First-principles data

| Compound | Symmetry | System | Method | Remark | Volume [Å³ per atom] | experimental value |
|---|---|---|---|---|---|---|
| Hf3Ru2Ni | P4/mmm, No. 123 | - | PBEsol | - | 16 | - |
| cadmium cyanamide (CdCN2) | R-3m, No. 166 | - | SevenNet-l3i5+D3(BJ) (machine-learned potential) | - | 13 | volume = 13.10 Å³/atom (diffraction) |
| AlIn2Se2S2 | C2/m, No. 12 | - | HSEsol | - | 21 | - |
| B5N2P2As | Imm2 | - | MACE-MPA-0 (machine-learned potential) | doubtful: it relaxed to a cell whose proportions differ from the given one's by over 8% | 10 | - |
| Ga2Al2B3As7 | I-4m2 | - | PET-OMAD-S (machine-learned potential) | - | 19 | - |
| NaNCO | R-3, No. 148 | - | LDA | - | 16 | - |
| Ta2AlC MAX phase | P63/mmc | -1% biaxial strain in the (11-20) plane | r²SCAN | - | 14 | - |
| ScAgTe2 | P-421m | - | LDA | - | 25 | - |
| In4Sn | C2/m, No. 12 | (001) in-plane biaxial strain of -0.75% | PET-OMat-S (machine-learned potential) | - | 27 | - |
| lead diselenide (PbSe2) | I4/mcm, No. 140 | - | LDA | - | 25 | - |
| copper zinc tin sulfide (Cu2ZnSnS4) | I-42m, No. 121 | - | PET-OMat-S (machine-learned potential) | - | 20 | Cu2ZnSnS4 (I-4): volume = 20.02 Å³/atom (293 K, diffraction) |
| zinc-blende AlAs | F-43m | - | PBEsol | - | 23 | volume = 22.67 Å³/atom (diffraction) |